* NbF5 (space group I4/m, tetragonal): PBE+D3(BJ) mean atomic volume 15.2 Å^3/atom; vs expt.: NbF5 (C2/m): volume = 14.72 Å³/atom (diffraction)
* cubic RbCdF3: LDA+U mean atomic volume 16.4 Å^3/atom
* AsB3O6 (space group C2, monoclinic): LAK mean atomic volume 10.8 Å^3/atom
* CaSrO4 (space group I422), +1.5% uniaxial strain along [001]: vdW-DF2 mean atomic volume 13.8 Å^3/atom
* PtCu3 (space group Pm-3m, cubic): CHGNet 0.3.0 (machine-learned potential) mean atomic volume 13.0 Å^3/atom
* GaAl3N4 (space group P-4m2, tetragonal), 20 GPa: DFT (PBEsol) mean atomic volume 9.8 Å^3/atom
* KCu4As2 (space group R-3m, rhombohedral): PW91 mean atomic volume 18.3 Å^3/atom
* Ga3PAs2 (space group P3m1, trigonal): PET-OMat-S (machine-learned potential) mean atomic volume 22.8 Å^3/atom